1T-PtS2 (space group P-3m1) / PBE0 / computed max. energy gap near E_F: 1.713 eV / computed E_LUMO − E_HOMO: 1.713 eV [measured: band gap 0.95 eV (layer-type structure)]
Ga4TeS3 (space group Cm), Bi substituting for Te, 1 in 4 / LDA / computed max. energy gap near E_F: 0.353 eV / computed E_LUMO − E_HOMO: 0.000 eV
ScInSe2 (space group R-3m) / mBEEF / computed max. energy gap near E_F: 0.535 eV / computed E_LUMO − E_HOMO: 0.535 eV
B1 AlN / LC-ωPBE / computed max. energy gap near E_F: 11.95 eV / computed E_LUMO − E_HOMO: 11.95 eV [measured: AlN (wurtzite, P63mc): band gap 6.2 eV (300 K, direct)]
In4S2Se3Te, neutral Se vacancy (site 2 of 3) in a sheet, 20-atom cell / PBEsol / computed max. energy gap near E_F: 0.660 eV / computed E_LUMO − E_HOMO: 0.660 eV
wolframite InO4Ta / evGW0@PBEsol / computed max. energy gap near E_F: 5.547 eV / computed E_LUMO − E_HOMO: 5.547 eV
BaCu3InS4 (space group Ama2), Ga substituting for In, 1 in 4 / HSE12 / computed max. energy gap near E_F: 2.588 eV / computed E_LUMO − E_HOMO: 2.588 eV [measured: undoped BaCu3InS4 (Ama2): band gap 2.02 eV (UV-vis diffuse reflectance)]
InSSbTe2 (space group P1, no. 1), neutral Sb antisite on the S site (Sb(S)) (6-fold site), 30-atom cell / r²SCAN+D4 / computed max. energy gap near E_F: 0.226 eV / computed E_LUMO − E_HOMO: 0.000 eV
IrP2 (space group P21/c, no. 14), Sb-for-P substitution (Sb(P)) (site 2 of 2), 6.25% Sb / HSE06 / computed max. energy gap near E_F: 1.096 eV / computed E_LUMO − E_HOMO: 1.096 eV [measured: undoped IrP2 (arsenopyrite, P21/c): optical gap 1.0 eV (powder, 295 K, approximate, diffuse reflectance)]
BaTi2AlO6 (space group Cm), neutral F interstitial, 30-atom cell / r2SCAN / computed max. energy gap near E_F: 2.134 eV / computed E_LUMO − E_HOMO: 0.000 eV
BK2LiO3 (space group C2, no. 5), Hg-for-B substitution (Hg(B)), 1 in 4 / r2SCAN / computed max. energy gap near E_F: 2.809 eV / computed E_LUMO − E_HOMO: 0.656 eV
hexagonal InGaO3 (space group P63/mmc), P substituting for Ga, 25% P / HSE06 (remark: doubtful) / computed max. energy gap near E_F: 0.575 eV [measured: undoped InGaO3 (β-Ga2O3 type, C2/m): band gap 3.3 eV (approximate)]
Al6GaN7 (space group Imm2, no. 44), C-for-N substitution (C(N)) (site 1 of 4), 14.3% C / WC / computed max. energy gap near E_F: 1.292 eV / computed E_LUMO − E_HOMO: 0.000 eV
BiSbSeTe2, Ge-for-Sb substitution (Ge(Sb)) in a sheet, 1 in 7 / HSE12s / computed max. energy gap near E_F: 0.879 eV / largest local magnetic moment (spin contribution): 0.147 μB
Cu2MgO8P2 (space group P1, no. 1) / r2SCAN / computed max. energy gap near E_F: 2.893 eV / computed E_LUMO − E_HOMO: 1.115 eV
PbS2 (space group Pa-3), Al substituting for Pb, 1 in 16 / LMBJ / computed max. energy gap near E_F: 1.306 eV / computed E_LUMO − E_HOMO: 0.000 eV
Ga8Se5Te3, 2D sheet / HISS / computed max. energy gap near E_F: 2.713 eV / computed E_LUMO − E_HOMO: 2.713 eV
cubic double perovskite AlO6Sr2Ta / sX-LDA / computed max. energy gap near E_F: 4.788 eV / computed E_LUMO − E_HOMO: 4.788 eV
GdInO3 (space group P63cm) / HSE06 / computed max. energy gap near E_F: 3.426 eV / computed E_LUMO − E_HOMO: 3.426 eV / largest local magnetic moment (spin contribution): 6.843 μB
TlFeF6 (space group R-3), neutral F interstitial, 32-atom cell / HSE06 (remark: doubtful) / computed max. energy gap near E_F: 1.870 eV
Ba6HfO8 (space group Fm-3m, no. 225) / evGW0@r²SCAN / computed max. energy gap near E_F: 3.563 eV / computed E_LUMO − E_HOMO: 3.563 eV
Mg2Ge3O8 (space group P63mc), neutral O vacancy (next to 3 Ge and 1 Mg), 26-atom cell / HSE06 / computed max. energy gap near E_F: 2.378 eV / computed E_LUMO − E_HOMO: 2.378 eV
SnGe2STe2 (space group Pm), As substituting for S (next to 4 Ge and 2 Sn), 1 in 4 / OFR2 (remark: doubtful: the cells may differ in a second way, such as a distortion that only some of them made, so their differences needn't come from the stated change) / computed max. energy gap near E_F: 0.293 eV
Br5Pb2Rb (space group Fmmm, no. 69), Bi-for-Pb substitution (Bi(Pb)), 1 in 8 / HSE06 / computed max. energy gap near E_F: 2.882 eV / computed E_LUMO − E_HOMO: 0.000 eV [measured: undoped Br5Pb2Rb (I4/mcm): optical gap 3.47 eV (polarized optical absorption edge)]
Cd3SSeTe (space group Cc, no. 9), Bi-for-Te substitution (Bi(Te)), 1 in 6 / HSE06 (remark: doubtful: the run may have ended in a false, metastable or unconverged electronic or spin state) / computed max. energy gap near E_F: 0.511 eV / computed E_LUMO − E_HOMO: 0.000 eV / net spin magnetic moment per cell: 0.000 μB / largest local magnetic moment (spin contribution): 0.000 μB
TlSbP2S6 (space group P21) / M06-SX / computed max. energy gap near E_F: 3.150 eV / computed E_LUMO − E_HOMO: 3.150 eV [measured: band gap 2.34 eV (powder, diffuse reflectance)]
orthorhombic LaO4Ta, Pd-for-Ta substitution (Pd(Ta)), 12.5% Pd / SOGGA (remark: doubtful: the cells may be in different spin or electronic states, so their differences needn't come from the stated change) / computed max. energy gap near E_F: 1.584 eV / computed E_LUMO − E_HOMO: 0.315 eV
F4K2Zn (space group I4/mmm, no. 139) / HSE06 / computed max. energy gap near E_F: 6.733 eV / computed E_LUMO − E_HOMO: 6.733 eV
B3Ga2N5 (space group Cm, no. 8), Zn-for-Ga substitution (Zn(Ga)) (site 1 of 2), 1 in 6 / HSE06 / computed max. energy gap near E_F: 3.816 eV / computed E_LUMO − E_HOMO: 0.000 eV
Mg3O7Zn4 (space group C2, no. 5), neutral O-site vacancy (V(O)) (site 2 of 4), 28-atom cell / DSH / computed max. energy gap near E_F: 4.204 eV / computed E_LUMO − E_HOMO: 4.204 eV
Pt3S3Se5Sn (space group Pm, no. 6) / HSE06+D3(BJ) / computed max. energy gap near E_F: 0.817 eV / computed E_LUMO − E_HOMO: 0.817 eV
CsLiZrF6 (space group P312) / PBE0 / computed max. energy gap near E_F: 9.858 eV / computed E_LUMO − E_HOMO: 9.858 eV